DFT results

[rMS-RPBEl] tetragonal Ge6 Pb1 Si1 (I-4, No. 82): density of states within about 0.4 eV of the Fermi level = 0.044 states/eV per atom
[rVV10] Nb3VNi8 (Immm): density of states within about 0.4 eV of the Fermi level = 0.686 states/eV per atom
[r2SCAN-L] tetragonal ordered Cd0.75Hg0.25TlCl (I-42m, No. 121), +1.2% (001) biaxial strain (remark: doubtful): density of states within about 0.4 eV of the Fermi level = 0.093 states/eV per atom
[rev-vdW-DF2] Zr6RuAlC4 (P-6m2): density of states within about 0.4 eV of the Fermi level = 0.376 states/eV per atom
[GGA-PBEsol] trigonal Co9 Mo1 V2 (P-3m1, No. 164): density of states within about 0.4 eV of the Fermi level = 0.954 states/eV per atom, shear modulus (Hill average) = 170.1 GPa, Young's modulus (Hill average) = 425.4 GPa, highest zone-centre vibration of the computed cell = 315.4 cm⁻¹, energy of mixing from VCo3 and MoCo3 in the Pm-3m structure = -0.798 meV/atom, Poisson's ratio (Hill average) = 0.250
[optB88-vdW] orthorhombic Ca3 Lu1 Rh6 Y2 (Cmmm, No. 65): density of states within about 0.4 eV of the Fermi level = 0.410 states/eV per atom
[vdW-DF2] triclinic As1 Cd1 Ge1 P1 Pb1 (P1, No. 1): density of states within about 0.4 eV of the Fermi level = 0.257 states/eV per atom
[r²SCAN] fluorite-type LuH2 (Fm-3m): density of states within about 0.4 eV of the Fermi level = 0.181 states/eV per atom, Drude plasma energy (mean over directions) = 5.266 eV, resistivity times mean free path, ρλ (mean over directions) = 13.92 10⁻¹⁶ Ω m²
[r²SCAN] Hf3Ti3MoW2Cu3 (Imm2): density of states within about 0.4 eV of the Fermi level = 0.705 states/eV per atom, highest zone-centre vibration of the computed cell = 250.4 cm⁻¹, energy of mixing from HfTiMoCu and HfTiWCu in the F-43m structure = -1.13 meV/atom
[GGA-PBEsol] monoclinic ordered Al0.5In0.5GaNAs (Pm, No. 6): density of states within about 0.4 eV of the Fermi level = 0.041 states/eV per atom, shear modulus (Hill average) = 48.71 GPa, Young's modulus (Hill average) = 126.3 GPa, highest zone-centre vibration of the computed cell = 588.3 cm⁻¹, energy of mixing from InGaNAs and AlGaNAs in the Pmc21 structure = 24.65 meV/atom, Poisson's ratio (Hill average) = 0.297
[rVV10] trigonal ordered Sn0.25Ge0.75Te (P3m1, No. 156): density of states within about 0.4 eV of the Fermi level = 0.128 states/eV per atom, shear modulus (Hill average) = 9.45 GPa, Young's modulus (Hill average) = 24.60 GPa, elastic constant C11 = 45.92 GPa, elastic constant C12 = 17.24 GPa, elastic constant C13 = 9.91 GPa [experiment: Sn0.25Ge0.75Te (alloy, R3m): shear modulus 16.5 GPa (resonant ultrasound spectroscopy at room temperature), Young's modulus 42.9 GPa (resonant ultrasound spectroscopy at room temperature)]
[r2SCAN+SOC] monoclinic Ga1 Nb5 (P2/m, No. 10): density of states within about 0.4 eV of the Fermi level = 0.863 states/eV per atom